Simulation summary

Q: What does LDA give for rhombohedral ScAlO3 (scandium aluminum oxide) in R3c?
A: The computed direct gap Eg,dir is 4.851 eV.

Q: What does PBE give for MnFePt6 in P4/mmm?
A: The theoretical density is 17.68 g/cc, the nearest-neighbor distance averaged over all atoms is 2.759 Å, the lattice constant a is 3.918 Å, the unit cell dimension c is 7.840 Å and the average Pt-site bond length (12 nearest neighbors) is 2.771 Å.

Q: What does PBE give for rhombohedral AlGaN2 (aluminum gallium nitride) in R-3m?
A: The incompressibility is 231 GPa.

Task: estimate the TPSS result for Ti2NbGe6 in C222 (-3% biaxial strain in the (010) plane).
Answer: cell volume per atom 15.2 Å³/atom

Q: What does MACE-MPA-0 (machine-learned potential) give for monoclinic HfGe3Si2N8 in Pm?
A: The incompressibility is 168 GPa.

Task: estimate the r2SCAN+D3(BJ) result for trigonal NbW2MoS8 (niobium tungsten molybdenum sulfide) in P3m1 (-1% biaxial strain in the (0001) plane).
Answer: strain along the (0001) plane normal 0.329 %

Task: estimate the PBE+D3(BJ) result for 3C-SiC in F-43m (-0.5% uniaxial strain along [001]) (remark: doubtful: the result may have an error that comes from the set-up or the analysis).
Answer: electron effective mass m* 0.30 m_0
In the lab, unstrained SiC (zincblende, F-43m) shows an electron mass of 0.31 m_e.

Q: What does TPSS give for wurtzite MgO (on the lattice of ZnO)?
A: The electron effective mass m* is 0.34 m_0.

Q: What does PET-MAD-S 1.6 (machine-learned potential) give for tetragonal Ga2Te5 (gallium telluride) in I4/m?
A: The cell volume per atom is 32.5 Å³/atom.

Task: estimate the HSE06@PBE result for Y3AlO6 in R3 (+0.8% biaxial strain in the (0001) plane).
Answer: computed direct gap Eg,dir 6.295 eV

Task: estimate the PW91 result for face-centered cubic Li (+2% biaxial strain in the (111) plane).
Answer: DOS within ~0.2 eV of EF 0.498 states/eV per atom, Fermi velocity averaged over the Fermi surface 8.020 10⁵ m/s, strain energy 1.714 meV per atom and avg. in-plane stress (+ = tension) 0.621 GPa

Q: What does LDA give for HfSnS4 in P4/mmm (at 1 GPa)?
A: The DOS within ~0.2 eV of EF is 0.543 states/eV per atom.

Task: estimate the PBE result for tetragonal Ba3SnTi2O9 (barium tin titanium oxide) in P4/mmm (-0.8% uniaxial strain along [001]).
Answer: computed energy band gap 1.74 eV

Task: estimate the PBE result for Cs2HfS3 in P21/m.
Answer: computed energy band gap 1.56 eV

Task: estimate the PW91 result for rorisite (CaFCl).
Answer: cell volume per atom 17.5 Å³/atom
Experimentally, it has a volume of 17.23 Å³/atom (diffraction).

Q: What does Tersoff (force field) give for trigonal SiGe in P-3m1 (-2.4% biaxial strain in the (0001) plane)?
A: The cell volume per atom is 20.5 Å³/atom.

Q: What does LDA give for monoclinic ZrTaC2 (zirconium tantalum carbide) in P2/m?
A: The DOS within ~0.4 eV of EF is 0.264 states/eV per atom.

Task: estimate the PBE result for tetragonal Mg2HfZrO6 (magnesium hafnium zirconium oxide) in P4/mmm.
Answer: ΔEf -2.52 eV per atom

Task: estimate the PBEsol result for monoclinic SnSi2GeO8 in C2 (+2.4% uniaxial strain along [010]).
Answer: computed energy band gap 3.41 eV

Q: What does LDA give for CaReH9 in P63/mmc?
A: The ΔEf is -0.49 eV per atom.

Task: estimate the PBEsol result for tetragonal InSb (indium antimonide) in P4/mmm (on the lattice of BiSb).
Answer: DOS within ~0.2 eV of EF 0.591 states/eV per atom

Task: estimate the r²SCAN result for tetragonal Ba2TiPbO6 (barium titanium lead oxide) in P4/mmm.
Answer: cell volume per atom 14.3 Å³/atom

Q: What does r²SCAN give for Sc8InGaAl2N12 in P-1 (-4.5% biaxial strain in the (001) plane)?
A: The minimum optical phonon frequency ω_min at the Γ point (imaginary modes negative) is 145.9 cm-1.

Task: estimate the PBE result for cubic intermetallic HfFe2 in Fd-3m (spins alternating (001) planes).
Answer: net magnetization 0.00 μB per atom
In experiments on HfFe2 (MgCu2 type, Fd-3m), the saturation moment per atom is 0.973 μB.

Task: estimate the SevenNet-l3i5 (machine-learned potential) result for orthorhombic ZrTiS3O in Amm2.
Answer: ΔEf -1.65 eV per atom

Task: estimate the PBE result for NiC3Sb4 in I-42m (at 4 GPa).
Answer: lattice constant a 5.274 Å, unit cell dimension c 10.28 Å, theoretical density 6.761 g/cc, nearest-neighbor distance averaged over all atoms 2.239 Å and average Sb-site bond length (4 nearest neighbors) 2.265 Å

Task: estimate the vdW-DF-cx result for rhombohedral NbTaLiNaO6 in R3 (remark: doubtful: it includes the strain energy of another functional's geometry).
Answer: ΔEf -2.78 eV per atom

Q: What does PBE give for orthorhombic TiVSi4 (titanium vanadium silicide) in F222 (-2% biaxial strain in the (100) plane)?
A: The cell volume per atom is 13.1 Å³/atom.

Task: estimate the PBEsol result for MnFeNi2 in Pmmm.
Answer: net magnetization 1.83 μB per atom

Q: What does rev-vdW-DF2 give for 1T-NiTe2 in P-3m1?
A: The (ρλ)_ab is 12.33 10⁻¹⁶ Ω m² and the ρλ figure of merit for c-axis transport is 12.60 10⁻¹⁶ Ω m².

Q: What does PBE give for tetragonal CuO (copper oxide) in P4_2/mmc (+2.4% biaxial strain in the (001) plane)?
A: The computed energy band gap is 0.00 eV.

Task: estimate the PBEsol result for tetragonal Hg3PbSeTe3 in P4/mmm (at 3 GPa) (remark: doubtful).
Answer: DOS within ~0.2 eV of EF 0.435 states/eV per atom